Q: What does PET-MAD-S 1.6+D3(BJ) (machine-learned potential) give for trigonal YCuTe2 (space group P3m1, #156)?
A: The volume is 27.5 Å^3/atom.

Task: estimate the DFT-LDA result for NbPI (space group P-6m2) (on the lattice of NbPBr).
Answer: density of states N(E) averaged over approximately EF ± 0.2 eV 0.387 states/eV per atom

Q: What does GGA-PBEsol give for trigonal InGa2N3 (space group P3m1, #156) (+2% biaxial strain in the (0001) plane, other dimensions held)?
A: The mean nearest-neighbour distance is 1.990 Å, the distance from gallium to the closest atom in its first coordination shell is 1.941 Å and the longest center-to-vertex distance in the Ga coordination polyhedron is 2.029 Å.

Task: estimate the SevenNet-l3i5 (machine-learned potential) result for monoclinic Si5C7 (space group Cm, #8) (+1% biaxial strain in the (010) plane).
Answer: strain-induced change in total energy 1.501 meV atom⁻¹ and avg. in-plane stress (+ = tension) 2.171 GPa

Task: estimate the revPBE result for rhombohedral TlVC2 (space group R3m, #160).
Answer: volume 15.1 Å^3/atom

Q: What does HSE06@PBE give for monoclinic Cd7HgTe8 (space group Cm, #8)?
A: The computed VBM–CBM gap is 1.27 eV.

Task: estimate the SevenNet-0 (machine-learned potential) result for InGaAlN3 (space group P3m1) (remark: without LO-TO splitting).
Answer: top zone-centre optical mode 709 cm-1

Task: estimate the SevenNet-l3i5 (machine-learned potential) result for trigonal TiSi2C2Sn (space group P3m1, #156).
Answer: lowest optical-branch frequency at the BZ center (negative for an imaginary mode) 44.12 cm-1

Task: estimate the GGA-PBEsol result for Be2ZnCdO4 (space group Pm) (-1.5% uniaxial strain along [100]).
Answer: strain-induced change in total energy 1.378 meV atom⁻¹ and uniaxial stress (tension positive) -2.632 GPa

Q: What does HSE give for tetragonal Ba3HfTi2O9 (space group P4/mmm, #123) (+4.5% shear strain between [100] and [001])?
A: The computed VBM–CBM gap is 3.07 eV.

Task: estimate the GGA-PBEsol result for orthorhombic Fe4Co (space group Fmmm, #69) (-1.5% uniaxial strain along [100]) (remark: doubtful).
Answer: density of states N(E) averaged over approximately EF ± 0.2 eV 1.002 states/eV per atom

In experiments on unstrained MgF2 (P42/mnm), the highest zone-centre phonon is 515 cm⁻¹ (polarized Raman scattering at room temperature).
Q: What does GGA-PBE give for rutile MgF2 (space group P42/mnm) (+1.6% uniaxial strain along [110], other dimensions held) (remark: without LO-TO splitting)?
A: The top zone-centre optical mode is 483 cm-1.